Computed values

platinum ruthenium nickel silicide (PtRuNi2Si2) [P4mm]
functional: PBEsol+DMFT
calculated VBM–CBM gap: 0.00 eV

Rh2Cu3 intermetallic [I4/mmm], pressurized to 8 GPa
functional: PET-OMat-S (machine-learned potential)
remark: without LO-TO splitting
maximum zone-center phonon frequency (no LO-TO splitting): 266 cm⁻¹

Sc2RhPd intermetallic [Fm-3m]
functional: SG4
frequency of the lowest Γ-point optical mode (negative values denote imaginary frequencies): 113.5 cm⁻¹

magnesium cadmium selenide (MgCdSe2) [P-4m2]
functional: optB88-vdW
mean atomic volume: 28.3 Å3/atom

La2AsS [P4/mmm]
functional: LDA
formation energy per atom: -1.96 eV atom⁻¹

magnesium silicide (Mg2Si) [Fm-3m], under biaxial strain of -1% in the (111) plane
functional: HSE06
calculated direct gap E_g,dir: 2.640 eV
observed: unstrained Mg2Si (Fm-3m): smallest direct gap 2.17 eV

Ca2CdSO6 [R-3]
functional: PET-OMat-S (machine-learned potential)
compression modulus: 125 GPa

tantalum nickel germanide (TaNiGe) [Pnma]
functional: PBEsol+DMFT
calculated VBM–CBM gap: 0.00 eV

HfAuIn intermetallic [Cmcm]
functional: rSCAN
calculated VBM–CBM gap: 0.00 eV

TiZr4 intermetallic [I4/m]
functional: r2SCAN
mean atomic volume: 22.1 Å3/atom

Nb4VCN4 [P-6m2]
functional: PET-OMat-S (machine-learned potential)
formation energy per atom: -0.95 eV atom⁻¹

Ir2NiAgAl4 [Cmmm]
functional: r²SCAN+rVV10
density of states within about 0.2 eV of the Fermi energy: 0.288 states/eV per atom

LaZnGa intermetallic [Ima2]
functional: r²SCAN+rVV10
density of states within about 0.2 eV of the Fermi energy: 0.392 states/eV per atom

magnesium beryllium selenide (MgBeSe2) [Cm]
functional: PET-OMat-S (machine-learned potential)
formation energy per atom: -0.97 eV atom⁻¹

LiCuSc2Se4 [I-42m], +3.6% shear strain between [100] and [001]
functional: vdW-DF2
energy difference ΔE with respect to the unstrained lattice: 1.631 meV atom⁻¹
shear stress σ_s: 0.540 GPa

La2Pd2PSbO2 [P4mm]
functional: SevenNet-0 (machine-learned potential)
remark: doubtful: it relaxed to a cell whose proportions differ from the given one's by over 8%
frequency of the lowest Γ-point optical mode (negative values denote imaginary frequencies): 52.29 cm⁻¹

K2MgSiTe4 [I-4]
functional: PBEsol
remark: without LO-TO splitting
maximum zone-center phonon frequency (no LO-TO splitting): 351 cm⁻¹

NiAuTe [F-43m], on the lattice of NiCuTe
functional: r²SCAN+rVV10
density of states within about 0.2 eV of the Fermi energy: 0.379 states/eV per atom
average v_F: 8.086 10⁵ m/s
maximum atom-resolved spin moment: 0.000 μB

Zn4SSe2Te [I-42m], -2% strain applied along the [001] axis
functional: r2SCAN
remark: without LO-TO splitting
maximum zone-center phonon frequency (no LO-TO splitting): 295 cm⁻¹

TiNi2Al3 intermetallic [P4/mmm]
functional: WC
density of states within about 0.2 eV of the Fermi energy: 0.561 states/eV per atom

L21 MnCo2Al, under biaxial strain of +1.6% in the (001) plane, other dimensions fixed
functional: r²SCAN+rVV10
net spin moment: 1.05 μB per atom
observed: unstrained MnCo2Al (Fm-3m): saturation moment per atom 1.002 μB (polycrystal, 4.2 K, magnetisation at 70 kOe)

InGa2P2As [I-4m2]
functional: GFN1-xTB (tight binding)
remark: without LO-TO splitting
maximum zone-center phonon frequency (no LO-TO splitting): 337 cm⁻¹

BaGa4Zn3 intermetallic [P4/mmm]
functional: AM05
formation energy per atom: -0.22 eV atom⁻¹

SrSiF [R-3m]
functional: SOGGA11
remark: doubtful: it relaxed to a cell whose proportions differ from the given one's by over 8%
compression modulus: 30 GPa

CdPbGeO4 [Pmc2_1]
functional: r2SCAN
remark: without LO-TO splitting
maximum zone-center phonon frequency (no LO-TO splitting): 541 cm⁻¹

lithium cobalt tin sulfide (Li2CoSnS4) [I-42m]
functional: PBEsol
polycrystalline shear modulus in the Voigt-Reuss-Hill approximation: 17.03 GPa
E_VRH: 45.52 GPa
C11: 64.06 GPa
C12: 50.46 GPa
C13: 34.63 GPa
C33: 56.08 GPa

titanium selenide (TiSe) [P-6m2]
functional: r2SCAN
mean atomic volume: 17.1 Å3/atom
observed: TiSe (P63/mmc): volume 17.06 Å³/atom (diffraction)

Si5GeS12 [C2]
functional: PBEsol
frequency of the highest optical mode at Γ in the computed cell: 594.7 cm⁻¹
excess enthalpy over a mechanical mixture of Fdd2 GeS2 and Fdd2 SiS2: -2.414 meV atom⁻¹

palladium iridium silicide (PdIr2Si2) [P-3m1]
functional: OFR2
formation energy per atom: -0.54 eV atom⁻¹

KLiBe2Bi2 intermetallic [P-3m1]
functional: mBEEF
mean atomic volume: 23.3 Å3/atom

InAl3P2Sb2 [Amm2]
functional: PBEsol
remark: doubtful: the gap is so narrow that the bands may be inverted
directionally averaged hole effective mass (harmonic mean): 0.140 mₑ

indium gallium antimonide (In3GaSb4) [Pmm2]
functional: r²SCAN+D4
mean atomic volume: 33.1 Å3/atom